Computed values

SevenNet-0 (machine-learned potential) run on KLaZr2O6 (space group Amm2) (remark: without LO-TO splitting) finished: top optical phonon = 732 cm⁻¹
GGA-PBEsol run on Cr3MnAs4 (space group P2/m) finished: density = 6.984 g/cm³, mean distance to the nearest neighbour = 2.474 Å, lattice constant a = 5.457 Å, lattice constant b = 3.579 Å, lattice constant c = 6.216 Å, β of the conventional cell = 90.03 °
GGA-PBEsol run on rhombohedral perovskite KNbO3 finished: density = 4.665 g/cm³, lattice constant a = 5.652 Å, lattice constant c = 6.949 Å [expt.: KNbO3 (rhombic, Amm2): density = 4.64 g/cm³]
PBE0@PBE run on As2BaO8Pb2 (space group P1), (010) plane strained biaxially by -2% finished: theoretical band gap = 5.48 eV
HSE06@PBE run on WMo3O12, sheet, +1% biaxial strain in its plane finished: theoretical band gap = 3.31 eV
GGA-PBEsol run on TaNbCo6 (space group P4/mmm), +1.6% biaxial strain in the (001) plane finished: density of states within about 0.2 eV of the Fermi level = 1.043 states/eV per atom, mean in-plane stress, positive in tension = 6.293 GPa
r2SCAN+rVV10 run on NbP2Ta (space group Pm) finished: density of states within about 0.4 eV of the Fermi level = 0.442 states/eV per atom
rSCAN run on MnN2Na4S (space group P4/mmm), at a pressure of 3 GPa finished: theoretical band gap = 0.00 eV
HSE06@PBE run on MoSeTe (space group R3m), (0001) plane strained biaxially by -1% finished: theoretical band gap = 0.97 eV
GGA-PBE run on In3GaO6 (space group R3), -3% biaxial strain in the (0001) plane, other dimensions held (remark: doubtful) finished: energy relative to the unstrained cell = 32.19 meV/atom
r²SCAN run on InN4Sc2Y (space group Pmm2) finished: theoretical smallest direct gap = 1.173 eV
rSCAN run on Al3GaP4 (space group P-43m) finished: theoretical band gap = 1.94 eV
PET-MAD-S 1.6 (machine-learned potential) run on AuPdSn8 (space group C222), (001) plane strained biaxially by -1.5% finished: volume = 24.5 Å³ per atom
DFT-LDA run on Cu3PS4 (space group Pm) finished: density of states within about 0.2 eV of the Fermi level = 0.357 states/eV per atom
GGA-PBE run on NSiVW (space group Pmm2) (remark: doubtful) finished: density = 9.345 g/cm³, mean distance to the nearest neighbour = 2.213 Å, lattice constant a = 2.756 Å, lattice constant b = 2.880 Å, lattice constant c = 6.199 Å, mean distance from the V site to its 2 nearest neighbours = 2.071 Å
r²SCAN run on α-Zr finished: volume = 23.5 Å³ per atom [expt.: volume = 23.28 Å³/atom (diffraction)]